Calculated properties

TiYGe (P4/nmm), neutral antisite yttrium on the titanium sublattice, 24 atoms per supercell by PBEsol → avg. 1NN radial relaxation around the defect (+ outward, − inward) 0.108 Å, largest displacement magnitude among host-lattice atoms 0.112 Å
In6As5Sb (P3m1), neutral lithium at an interstitial site, 36 atoms per supercell by PBEsol → calculated HOMO-LUMO gap 0.000 eV
AuCu3 (P-6m2), neutral Au vacancy, 36-atom cell by PBEsol → avg. 1NN radial relaxation around the defect (+ outward, − inward) -0.053 Å, largest displacement magnitude among host-lattice atoms 0.074 Å
Al6CuAg (Pmmm), zinc substituting for copper, 1 out of 4 by vdW-DF (remark: doubtful: it includes the strain energy of another functional's geometry) → substitution energy 0.2 eV
AuPd6Mg (P4/mmm), silver substituting for palladium (next to 4 Au and 8 Pd), 1 out of 24 by PBEsol → electronic density of states near the Fermi level (within about 0.4 eV) 0.844 states/eV per atom
GaAl3N2P2 (Pm) by LDA → calculated largest energy gap near the Fermi level 0.571 eV, calculated HOMO-LUMO gap 0.571 eV
MoTiN2, (10-10) surface slab, roughly 7 Å in thickness, outermost N sites occupied by As by PBEsol → mean nearest-neighbor separation 2.169 Å, vertical distance between the top and bottom atoms 8.229 Å, nearest-neighbour distance from a substitution site to the rest of the slab 2.634 Å
Ru2N (R-3m), (11-20) surface, 5.5 Å thick film by PBE → γ_surf 0.8 J m-2
MoSSe, P substituting for S in a sheet, 12.5% P by PBE → total magnetic moment per cell 1 μB, largest atomic spin magnetic moment 0.132 μB
trigonal tellurium, (0001) surface, 11.9 Å thick film by LDA (remark: doubtful) → calculated minimum direct band gap 0.659 eV [measured: bulk Te (P3121): band gap 0.33 eV (298 K)]
Al7InN4P4 (Cm), germanium substituting for aluminum (site 7 of 7), 7.14% Ge doping by PBEsol → calculated largest energy gap near the Fermi level 0.366 eV, calculated HOMO-LUMO gap 0.000 eV
SnZrS4 (P-3m1), neutral antisite sulfur on the tin sublattice, 24-atom host supercell, chemical potentials taken from the elemental phases by LDA → formation energy E_f 2.3 eV
tetragonal zirconium oxysulfide (P4/nmm), neutral oxygen vacancy, 24 atoms per supercell by r2SCAN → calculated largest energy gap near the Fermi level 1.282 eV, calculated HOMO-LUMO gap 1.282 eV
BiPdCs2As (Amm2) by HSE06@PBE → calculated band gap 1.0 eV
thallium metavanadate (TlVO3) (Pbcm) by PBEsol → unit cell dimension a 5.169 Å, b-axis length 10.95 Å, c-axis length 5.760 Å, mass density 6.177 g/cc, mean nearest-neighbor separation 1.906 Å, minimum interatomic distance 1.638 Å [measured: a = 5.16, b = 11.22, c = 5.73 Å (X-ray diffraction, on the paper's own axes), density 6.09 g/cm³ (290 K)]
hexagonal lithium phosphide, (11-20) surface, 10.6 Å thick film by PBE+D3 → EA 3.3 eV
nickel subsulfide (Ni3S2) (R32), (10-11) surface, 8.1 Å thick film by PET-OMat-S (machine-learned potential) → γ_surf 0.7 J m-2
Al7Ni (P-6m2) by EAM (force field) (remark: doubtful: it relaxed to a cell whose proportions differ from the given one's by over 8%; without LO-TO splitting) → highest Γ-point phonon frequency 332 cm⁻¹
GaInSeTe (C2) by PBE → calculated band gap 0.4 eV
ordered GaP0.6As0.4 (Cm) by PBEsol → unit cell dimension a 6.767 Å, b-axis length 3.907 Å, c-axis length 16.11 Å
rock-salt thallium bromide, (001) surface, 13.5 Å thick film by PBE+rVV10L → ionisation energy 5.5 eV
BiSbSeTe2 (R3m), freestanding sheet, 2-layer by PBE+D3(BJ) → calculated band gap 0.5 eV
NbTaScYO8 (C2) by SevenNet-0 (machine-learned potential) → B0 146 GPa
W2MoS6 (Cm), sheet, 2 layers by r2SCAN+D3(BJ) (remark: doubtful) → ionisation energy 5.5 eV